Within HISS, a neutral Si-on-Br antisite in a sheet of Ac$_{2}$SiBr$_{2}$ (periodic cell with 35 atoms) is found to have a maximum local spin moment of 0.074 μ_B. NbCrP (P31m) was studied in HSEsol (remark: doubtful: a missing or small moment may come from starting with too little spin, or none), where its maximum local spin moment equals 0.010 μ_B. I replacing S in NaLiH$_{2}$S$_{2}$ (No. 5) (1 in every 8 substituted) was studied in SOGGA (remark: doubtful: the result may have an error that comes from the set-up or the analysis), where its maximum local spin moment equals 0.057 μ_B. In the lab, NiC2N2S2 (C2/m) shows an ordered moment of 1.75 μB (for Ni, at 1.5 K, by neutron diffraction, on a powder). NiC$_{2}$N$_{2}$S$_{2}$ (No. 12) was studied in vdW-DF, where its maximum local spin moment equals 1.337 μ_B. A neutral Cr monovacancy in W$_{3}$Cr$_{2}$N$_{5}$ (No. 187) (periodic cell with 40 atoms) was studied in DFT-r2SCAN (remark: doubtful), where its maximum local spin moment equals 2.269 μ_B. Cl substituting for O in K2RuO2F4 (C2/m) (1 in 8) was studied in DFT-PBEsol (remark: doubtful: differences from other cells or methods may come from unequal k-meshes, smearings or other settings), where its maximum local spin moment equals 1.389 μ_B. Ge replacing Bi in Cs$_{2}$Sr$_{2}$AsBi (No. 99) (1 in every 4 substituted) was studied in DFT-r2SCAN (remark: doubtful), where its maximum local spin moment equals 0.487 μ_B. Within DFT-r2SCAN, Rb$_{2}$CuF$_{5}$ (No. 123) is found to have a maximum local spin moment of 1.156 μ_B. The (101) surface of NdZnAsO (No. 129) (film thickness 3.6 Å) was studied in DFT-PBEsol, where its maximum local spin moment equals 2.873 μ_B. MnCdAl$_{4}$O$_{8}$ (No. 216) was studied in TM, where its maximum local spin moment equals 4.404 μ_B. Within rVV10+U, WMo$_{2}$Cr (No. 216) (remark: doubtful: the moment doesn't fit the electron count, so bands are partly filled on this k-mesh) is found to have a maximum local spin moment of 1.938 μ_B. Mg$_{3}$MnN$_{3}$ (No. 143) was studied in DFT-r2SCAN, where its maximum local spin moment equals 1.858 μ_B. Mo$_{2}$RhCo$_{5}$ (No. 38) was studied in DFT-r2SCAN, where its maximum local spin moment equals 1.047 μ_B. The (100) surface of Li$_{2}$TlMnBr$_{6}$ (No. 2) (film thickness 10.4 Å) was studied in DFT-HSE06, where its maximum local spin moment equals 4.043 μ_B. VCl$_{3}$ (vanadium(III) chloride) (No. 12) was studied in r2SCAN+D3(BJ), where its maximum local spin moment equals 1.814 μ_B. The (100) surface of SrCuNiF6 (C2) (10.8 Å film) was studied in DFT-PBEsol, where its maximum local spin moment equals 1.703 μ_B. As measured, FeVO4 (P-1) has an ordered moment of 4.51 μB (for Fe, the largest of three sites, along the ellipse's major axis, at 2 K, by neutron diffraction). Within EV93, FeVO$_{4}$ (iron vanadate) (No. 119) is found to have a maximum local spin moment of 3.824 μ_B. Within DFT-r2SCAN, a (001) slab of RbTiSe$_{2}$ (thickness: approx. 8 Å, indexing: ordered cell, substitution: S for outermost Se) is found to have a maximum local spin moment of 0.872 μ_B. Within vdW-DF-cx, Ba$_{4}$NiSbO$_{8}$ (No. 10) is found to have a maximum local spin moment of 0.810 μ_B. The (010) surface of Mn$_{2}$ZrWO$_{8}$ (No. 65) (film thickness 10.5 Å) was studied in TASK (remark: not the ground state), where its maximum local spin moment equals 3.906 μ_B. Within r2SCAN+rVV10, NiV$_{2}$O$_{6}$ (nickel metavanadate) (No. 38) is found to have a maximum local spin moment of 1.636 μ_B. Within DFT-PBEsol, the (11$\bar{2}$0) surface of InMnGaF$_{6}$ (No. 149) (film thickness 10.9 Å) is found to have a maximum local spin moment of 4.333 μ_B. The (001) surface of CrBr2 (P42/mnm) (3.7 Å film) was studied in DFT-r2SCAN, where its maximum local spin moment equals 3.570 μ_B. Within SOGGA, the (110) surface of SrV3O8 (C2/m) (9.3 Å film) is found to have a maximum local spin moment of 0.834 μ_B. Within DFT-r2SCAN, the (010) surface of MgVO$_{3}$ (No. 63) (film thickness 10.1 Å) is found to have a maximum local spin moment of 0.802 μ_B. Within DFT-PBEsol, a neutral Mn monovacancy in CaIrO3-type manganese metagermanate (periodic cell with 30 atoms) (remark: not the ground state) is found to have a maximum local spin moment of 4.202 μ_B. monoclinic gadolinium niobate was studied in DFT-r2SCAN, where its maximum local spin moment equals 6.750 μ_B. Within DFT-HSE06, the (110) surface of K2PuCl6 (C2/m) (17.6 Å film) is found to have a maximum local spin moment of 4.248 μ_B. Within DFT-HSE06, W replacing Ge in Ga$_{2}$GeO$_{5}$ (No. 58) (1 in every 4 substituted) (remark: doubtful: differences from other cells or methods may come from unequal k-meshes, smearings or other settings) is found to have a maximum local spin moment of 0.943 μ_B. Zn26FeSe27 (F-43m) was studied in GAM, where its maximum local spin moment equals 3.346 μ_B. Within DFT-HSE06, a neutral interstitial H atom in Rb$_{2}$ScInCl$_{6}$ (No. 148) (periodic cell with 30 atoms) (remark: doubtful: the result may have an error that comes from the set-up or the analysis) is found to have a maximum local spin moment of 0.149 μ_B. The (110) surface of gadolinium chromate(V) zircon (film thickness 5.1 Å) was studied in DFT-r2SCAN, where its maximum local spin moment equals 6.758 μ_B.